[DFT (r2SCAN)] trigonal InGa5As5Sb in P3m1, neutral As-on-Ga antisite defect (site 5 of 5), supercell size: 36 atoms, reference: pure elements: ΔE_f = 2.11 eV
[DFT (PBE)] tetragonal GeO2: unit-cell edge length a = 4.489 Å, lattice parameter c = 2.906 Å; vs measured: a = 4.396 Å (298 K, X-ray powder diffraction)
[DFT (PBE)] GeBiSbTe4, sheet (remark: doubtful): conduction band minimum below the vacuum level = 4.11 eV
[PBE+D3(BJ)] Hg2SeTe in P3m1, (11-20) surface, 6.6 Å film (remark: doubtful: it includes the strain energy of another functional's geometry): specific surface energy = 0.25 J/m2
[DFT (r2SCAN)] Ge9Sn2Si in Cm: mixing energy relative to Ge3Si and Ge3Sn in the Cm structure = 6.347 meV atom⁻¹
[DFT (PBEsol)] Hf5ZrN6 in C2/m: volume per atom = 11.4 Å³/atom
[SCAN] theta-Al2O3 in C2/m, (100) surface, 11.5 Å film: ionisation energy = 7.29 eV
[DFT (PBE)] tetragonal V5S4 in I4/m, S-site Te, 1 of 12 replaced: density of states N(E) averaged over approximately E_F ± 0.4 eV = 0.673 states/eV per atom
[MACE-MPA-0 (machine-learned potential)] rhombohedral TiBi2AlO6 in R-3 (remark: doubtful: the cell is unstable against strain in DFT): elastic stiffness constant C44 = 54.25 GPa
[DFT (PBE)] tetragonal Ba4Al2TaNbO12 in I4/mmm (remark: doubtful): harmonic mean of the directional hole effective masses = 1.512 m_0
[SevenNet-l3i5 (machine-learned potential)] orthorhombic Ga3As2Sb (010) in Imm2, 12.5 Å thick layer: specific surface energy = 0.56 J/m2
[HSE06@PBE] monoclinic HgZn5Te6 (010) in Cm, 6.5 Å thick layer: conduction band minimum below the vacuum level = 3.40 eV